Computed values

| formula | space group | case | lab value | functional | remark | maximum zone-center phonon frequency (no LO-TO splitting) [cm-1] |
|---|---|---|---|---|---|---|
| C | - | two-dimensional structure, +1.2% uniaxial strain in its plane, at right angles to a shortest lattice vector | - | SCC-DFTB+LJ (tight binding) | without LO-TO splitting | 1760 |
| rhombohedral Mg2SSe | R-3m | -2.4% biaxial strain in the (11-20) plane | - | GGA-PBEsol | without LO-TO splitting | 355 |
| orthorhombic SnS2 | Ibam | - | SnS2 (P-3m1): highest zone-centre phonon = 339 cm⁻¹ (single crystal, room-temperature far-infrared reflectivity) | optB88-vdW | without LO-TO splitting | 376 |
| cubic MnSi | Pm-3m | - | MnSi (P213): highest zone-centre phonon = 452 cm⁻¹ (single crystal, 17 K, Raman scattering) | GGA-PBE | without LO-TO splitting | 340 |
| rhombohedral Al3GaO6 | R-3 | - | - | r²SCAN | without LO-TO splitting | 742 |
| CuAu-ordered GaInSb2 | - | +2% biaxial strain in the (001) plane | - | PET-OMAD-S+D3(BJ) (machine-learned potential) | without LO-TO splitting | 205 |
| cotunnite-type ZrO2 | Pnma | - | ZrO2 (monoclinic, P21/c): highest zone-centre phonon = 753 cm⁻¹ (powder, Raman spectroscopy) | GGA-PBEsol | without LO-TO splitting | 678 |
| cubic NiScP | F-43m | - | - | GGA-PBEsol | without LO-TO splitting | 317 |
| CoPt3Si8 | Cmmm | - | - | MACE-MPA-0 (machine-learned potential) | without LO-TO splitting | 334 |
| cubic TiOSe | F-43m | - | - | MACE-MPA-0 (machine-learned potential) | without LO-TO splitting | 284 |
| Co2NiSi6 | I4/mmm | +1.2% biaxial strain in the (001) plane | - | GGA-PBE | without LO-TO splitting | 404 |
| AuIn2 | Fm-3m | - | - | PET-OMat-S (machine-learned potential) | without LO-TO splitting | 114 |